First-principles data

## ScTi₃V₄W₄B₈C₄ (#38)
DFT-r2SCAN results
heat of formation: -0.74 eV per atom

## LiZr₃O (#221)
DFT-r2SCAN results
heat of formation: -0.96 eV per atom

## Sc₃N₂ (#164)
rev-vdW-DF2 results
heat of formation: -1.73 eV per atom

## ZnBe3O4 (I-42m)
DFT-r2SCAN results
heat of formation: -2.56 eV per atom

## Ta₆CoB₂ (#189)
DFT-r2SCAN results
heat of formation: -0.23 eV per atom

## ordered Ga₀.₈₇₅Al₀.₁₂₅Sb (#216)
r²SCAN+rVV10 results
heat of formation: -0.21 eV per atom

## ordered In₀.₅Ga₀.₅N (#33)
r²SCAN+rVV10 results
heat of formation: -0.42 eV per atom

## B4C (Cm)
r²SCAN+rVV10 results
heat of formation: -0.13 eV per atom
observed: B4C (rhombohedral, R-3m): formation enthalpy = -72 kJ/mol (298 K)

## HfNF (Imma)
DFT-r2SCAN results
heat of formation: -2.54 eV per atom

## MgHf₂InB₄ (#25)
DFT-r2SCAN results
heat of formation: -0.63 eV per atom

## TaNb₆W₃ (#11)
DFT-r2SCAN results
heat of formation: -0.02 eV per atom

## Zn₂MnO₃ (#36)
DFT-r2SCAN results
heat of formation: -1.71 eV per atom

## In₃Sn₄O₁₂ (#146)
DFT-r2SCAN results
heat of formation: -1.76 eV per atom

## zeta-Ta4C3 (R-3m)
DFT-r2SCAN results
heat of formation: -0.71 eV per atom

## L12 FeNi₃ (#221)
DFT-r2SCAN results
heat of formation: -0.13 eV per atom

## La₃Zn₂Al₃ (#63)
DFT-r2SCAN results
heat of formation: -0.46 eV per atom

## HfTaNb₂P₃S (#156)
DFT-r2SCAN results
heat of formation: -1.19 eV per atom

## IrPtBe4 (P6222)
DFT-r2SCAN results
heat of formation: -0.60 eV per atom

## HfRuRh₂In₂ (#129)
DFT-r2SCAN results
heat of formation: -0.67 eV per atom

## Mg₂Ir₂B (#71)
DFT-PBEsol results
heat of formation: -0.48 eV per atom

## W₂Be (#140)
DFT-PBEsol results
heat of formation: -0.10 eV per atom

## hexagonal Pt₂Si
DFT-r2SCAN results
heat of formation: -0.65 eV per atom
observed: Pt2Si (I4/mmm): formation enthalpy = -190 kJ/mol (298.15 K, calorimetry)

## NH₄NaLi₂Lu₃Be₂F₁₇ (#159)
DFT-r2SCAN results
heat of formation: -3.23 eV per atom

## BaLaFe2O5 (P4/mmm)
DFT-r2SCAN results
heat of formation: -2.54 eV per atom